{"compound": "Cu6ZnAl5", "space_group": "Immm", "method": "r²SCAN", "shear modulus of elasticity [GPa]": 33.9, "E-modulus [GPa]": 93.9, "transverse contraction ratio": 0.38, "mass density [g/cm^3]": 6.28, "bulk modulus [GPa]": 135, "universal anisotropy index (5G_V/G_R + K_V/K_R − 6)": 20}
{"compound": "dicalcium stannide", "space_group": "Pnma", "method": "r²SCAN", "shear modulus of elasticity [GPa]": 19.4, "E-modulus [GPa]": 48.6, "transverse contraction ratio": 0.25, "mass density [g/cm^3]": 3.45, "bulk modulus [GPa]": 30.5, "universal anisotropy index (5G_V/G_R + K_V/K_R − 6)": 0.63, "expt.": "density 3.47 g/cm³ (single crystal, 273 K)"}
{"compound": "Ca2PdAs2", "space_group": "C2/m", "method": "r²SCAN", "shear modulus of elasticity [GPa]": 32.0, "E-modulus [GPa]": 82.0, "transverse contraction ratio": 0.28, "mass density [g/cm^3]": 5.00, "bulk modulus [GPa]": 59.0, "universal anisotropy index (5G_V/G_R + K_V/K_R − 6)": 0.66}
{"compound": "LaAgP2Se6", "space_group": "P-31c", "method": "r²SCAN+rVV10", "shear modulus of elasticity [GPa]": 9.0, "E-modulus [GPa]": 23.9, "transverse contraction ratio": 0.33, "mass density [g/cm^3]": 4.80, "bulk modulus [GPa]": 20.9, "universal anisotropy index (5G_V/G_R + K_V/K_R − 6)": 2.0}
{"compound": "Ta3V3Pt2", "space_group": "R32", "method": "r²SCAN", "shear modulus of elasticity [GPa]": 110, "E-modulus [GPa]": 284, "transverse contraction ratio": 0.29, "mass density [g/cm^3]": 14.4, "bulk modulus [GPa]": 224, "universal anisotropy index (5G_V/G_R + K_V/K_R − 6)": 0.38}
{"compound": "Ca8AgIn2", "space_group": "C2/m", "method": "r²SCAN", "shear modulus of elasticity [GPa]": 15.3, "E-modulus [GPa]": 38.4, "transverse contraction ratio": 0.26, "mass density [g/cm^3]": 3.01, "bulk modulus [GPa]": 25.6, "universal anisotropy index (5G_V/G_R + K_V/K_R − 6)": 0.80}
{"compound": "Ta2VS6", "space_group": "C2/m", "method": "r²SCAN+rVV10", "shear modulus of elasticity [GPa]": 23.8, "E-modulus [GPa]": 58.6, "transverse contraction ratio": 0.23, "mass density [g/cm^3]": 5.57, "bulk modulus [GPa]": 31.1, "universal anisotropy index (5G_V/G_R + K_V/K_R − 6)": 7.6}
{"compound": "FeCoRhIr", "space_group": "Pmmm", "method": "r²SCAN", "shear modulus of elasticity [GPa]": 99.6, "E-modulus [GPa]": 262, "transverse contraction ratio": 0.31, "mass density [g/cm^3]": 13.1, "bulk modulus [GPa]": 231, "universal anisotropy index (5G_V/G_R + K_V/K_R − 6)": 2.3}
{"compound": "LaNi4Al", "space_group": "Cmmm", "method": "r²SCAN", "shear modulus of elasticity [GPa]": 58.1, "E-modulus [GPa]": 152, "transverse contraction ratio": 0.31, "mass density [g/cm^3]": 7.57, "bulk modulus [GPa]": 134, "universal anisotropy index (5G_V/G_R + K_V/K_R − 6)": 0.42, "expt.": "LaNi4Al (alloy, P6/mmm): bulk modulus 129.2 GPa (0 K, resonant ultrasound); LaNi4Al (alloy, P6/mmm): shear modulus 54.1 GPa (ultrasound), Poisson's ratio 0.31 (ultrasound)"}
{"compound": "Ti5NiZn4", "space_group": "P4/mmm", "method": "r²SCAN", "shear modulus of elasticity [GPa]": 57.6, "E-modulus [GPa]": 149, "transverse contraction ratio": 0.29, "mass density [g/cm^3]": 6.21, "bulk modulus [GPa]": 120, "universal anisotropy index (5G_V/G_R + K_V/K_R − 6)": 1.9}
{"compound": "LiPdIn2", "space_group": "Fm-3m", "method": "r²SCAN", "shear modulus of elasticity [GPa]": 32.7, "E-modulus [GPa]": 86.4, "transverse contraction ratio": 0.32, "mass density [g/cm^3]": 8.10, "bulk modulus [GPa]": 81.2, "universal anisotropy index (5G_V/G_R + K_V/K_R − 6)": 3.1}
{"compound": "La4NbN5", "space_group": "I4", "method": "r²SCAN", "shear modulus of elasticity [GPa]": 69.0, "E-modulus [GPa]": 174, "transverse contraction ratio": 0.26, "mass density [g/cm^3]": 7.07, "bulk modulus [GPa]": 119, "universal anisotropy index (5G_V/G_R + K_V/K_R − 6)": 0.17}
{"compound": "perovskite cesium cadmium fluoride", "method": "r²SCAN", "shear modulus of elasticity [GPa]": 28.5, "E-modulus [GPa]": 74.6, "transverse contraction ratio": 0.31, "mass density [g/cm^3]": 5.60, "bulk modulus [GPa]": 65.3, "universal anisotropy index (5G_V/G_R + K_V/K_R − 6)": 0.28, "expt.": "shear modulus 28.5 GPa (single crystal), Poisson's ratio 0.307 (cubic perovskite, 298 K, Hill average of single-crystal elastic constants, ultrasonic pulse), density 5.639 g/cm³ (perovskite (cubic), 298 K, X-ray), bulk modulus 63.31 GPa (cubic perovskite, 298 K, adiabatic, from single-crystal elastic constants, ultrasonic pulse)"}
{"compound": "NbVSi2As2", "space_group": "P4mm", "method": "r²SCAN", "shear modulus of elasticity [GPa]": 112, "E-modulus [GPa]": 271, "transverse contraction ratio": 0.21, "mass density [g/cm^3]": 6.36, "bulk modulus [GPa]": 158, "universal anisotropy index (5G_V/G_R + K_V/K_R − 6)": 0.17}
{"compound": "RhZn6", "space_group": "Cmmm", "method": "r²SCAN", "shear modulus of elasticity [GPa]": 54.6, "E-modulus [GPa]": 141, "transverse contraction ratio": 0.29, "mass density [g/cm^3]": 7.97, "bulk modulus [GPa]": 110, "universal anisotropy index (5G_V/G_R + K_V/K_R − 6)": 0.40}
{"compound": "MgSbAsO6", "space_group": "P-31c", "method": "r²SCAN", "shear modulus of elasticity [GPa]": 79.8, "E-modulus [GPa]": 201, "transverse contraction ratio": 0.26, "mass density [g/cm^3]": 5.42, "bulk modulus [GPa]": 128, "universal anisotropy index (5G_V/G_R + K_V/K_R − 6)": 0.65}
{"compound": "kieserite-type MgSeO4·H2O", "space_group": "C2/c", "method": "r²SCAN", "shear modulus of elasticity [GPa]": 28.4, "E-modulus [GPa]": 71.8, "transverse contraction ratio": 0.27, "mass density [g/cm^3]": 3.18, "bulk modulus [GPa]": 47.5, "universal anisotropy index (5G_V/G_R + K_V/K_R − 6)": 0.75}
{"compound": "Zr4C2TeSe", "space_group": "P-6m2", "method": "r²SCAN", "shear modulus of elasticity [GPa]": 103, "E-modulus [GPa]": 252, "transverse contraction ratio": 0.22, "mass density [g/cm^3]": 7.12, "bulk modulus [GPa]": 150, "universal anisotropy index (5G_V/G_R + K_V/K_R − 6)": 0.06}
{"compound": "Ti4InSiC2", "space_group": "P-6m2", "method": "r²SCAN", "shear modulus of elasticity [GPa]": 115, "E-modulus [GPa]": 276, "transverse contraction ratio": 0.20, "mass density [g/cm^3]": 5.34, "bulk modulus [GPa]": 153, "universal anisotropy index (5G_V/G_R + K_V/K_R − 6)": 0.00}
{"compound": "Zr6PtSe2", "space_group": "P-62m", "method": "r²SCAN", "shear modulus of elasticity [GPa]": 63.2, "E-modulus [GPa]": 163, "transverse contraction ratio": 0.29, "mass density [g/cm^3]": 8.23, "bulk modulus [GPa]": 131, "universal anisotropy index (5G_V/G_R + K_V/K_R − 6)": 0.03}
{"compound": "CoV3(PO4)6", "space_group": "P1", "method": "r²SCAN+U", "shear modulus of elasticity [GPa]": 41.8, "E-modulus [GPa]": 102, "transverse contraction ratio": 0.22, "mass density [g/cm^3]": 3.04, "bulk modulus [GPa]": 61.7, "universal anisotropy index (5G_V/G_R + K_V/K_R − 6)": 0.71}
{"compound": "VRh4Pt2", "space_group": "C2/m", "method": "r²SCAN", "shear modulus of elasticity [GPa]": 140, "E-modulus [GPa]": 359, "transverse contraction ratio": 0.28, "mass density [g/cm^3]": 14.4, "bulk modulus [GPa]": 275, "universal anisotropy index (5G_V/G_R + K_V/K_R − 6)": 0.40}
{"compound": "CoVS3", "space_group": "P21/m", "method": "r²SCAN+rVV10", "shear modulus of elasticity [GPa]": 58.4, "E-modulus [GPa]": 141, "transverse contraction ratio": 0.21, "mass density [g/cm^3]": 4.43, "bulk modulus [GPa]": 77.4, "universal anisotropy index (5G_V/G_R + K_V/K_R − 6)": 0.53}
{"compound": "HfFeCoSi2", "space_group": "I-4m2", "method": "r²SCAN", "shear modulus of elasticity [GPa]": 118, "E-modulus [GPa]": 297, "transverse contraction ratio": 0.26, "mass density [g/cm^3]": 8.79, "bulk modulus [GPa]": 206, "universal anisotropy index (5G_V/G_R + K_V/K_R − 6)": 0.06}
{"compound": "Hf2ZrSb", "space_group": "Cmcm", "method": "r²SCAN", "shear modulus of elasticity [GPa]": 34.6, "E-modulus [GPa]": 94.1, "transverse contraction ratio": 0.36, "mass density [g/cm^3]": 10.5, "bulk modulus [GPa]": 112, "universal anisotropy index (5G_V/G_R + K_V/K_R − 6)": 2.7}
{"compound": "PtTe5", "space_group": "P2/m", "method": "r²SCAN+rVV10", "shear modulus of elasticity [GPa]": 25.5, "E-modulus [GPa]": 63.8, "transverse contraction ratio": 0.25, "mass density [g/cm^3]": 7.91, "bulk modulus [GPa]": 38.2, "universal anisotropy index (5G_V/G_R + K_V/K_R − 6)": 1.6}
{"compound": "YMoB3", "space_group": "P21/m", "method": "r²SCAN", "shear modulus of elasticity [GPa]": 162, "E-modulus [GPa]": 385, "transverse contraction ratio": 0.19, "mass density [g/cm^3]": 6.27, "bulk modulus [GPa]": 203, "universal anisotropy index (5G_V/G_R + K_V/K_R − 6)": 0.17}
{"compound": "CsRh2As2", "space_group": "I4/mmm", "method": "r²SCAN", "shear modulus of elasticity [GPa]": 34.7, "E-modulus [GPa]": 85.2, "transverse contraction ratio": 0.23, "mass density [g/cm^3]": 6.76, "bulk modulus [GPa]": 48.6, "universal anisotropy index (5G_V/G_R + K_V/K_R − 6)": 1.0}
{"compound": "Mg5MnSb4", "space_group": "P3m1", "method": "r²SCAN+rVV10", "shear modulus of elasticity [GPa]": 21.3, "E-modulus [GPa]": 55.6, "transverse contraction ratio": 0.31, "mass density [g/cm^3]": 4.33, "bulk modulus [GPa]": 48.4, "universal anisotropy index (5G_V/G_R + K_V/K_R − 6)": 0.57}
{"compound": "ZrCu4Au", "space_group": "F-43m", "method": "r²SCAN", "shear modulus of elasticity [GPa]": 74.3, "E-modulus [GPa]": 194, "transverse contraction ratio": 0.31, "mass density [g/cm^3]": 10.9, "bulk modulus [GPa]": 167, "universal anisotropy index (5G_V/G_R + K_V/K_R − 6)": 0.04}
{"compound": "Sc6RuGe2", "space_group": "P-62m", "method": "r²SCAN", "shear modulus of elasticity [GPa]": 48.8, "E-modulus [GPa]": 124, "transverse contraction ratio": 0.27, "mass density [g/cm^3]": 4.66, "bulk modulus [GPa]": 89.2, "universal anisotropy index (5G_V/G_R + K_V/K_R − 6)": 0.30}
{"compound": "CaMnSiO4", "space_group": "Pnma", "method": "r²SCAN+U", "shear modulus of elasticity [GPa]": 50.1, "E-modulus [GPa]": 130, "transverse contraction ratio": 0.30, "mass density [g/cm^3]": 3.47, "bulk modulus [GPa]": 108, "universal anisotropy index (5G_V/G_R + K_V/K_R − 6)": 0.17, "expt.": "density 3.407 g/cm³ (glaucochroite (olivine), measured directly, natural mineral)"}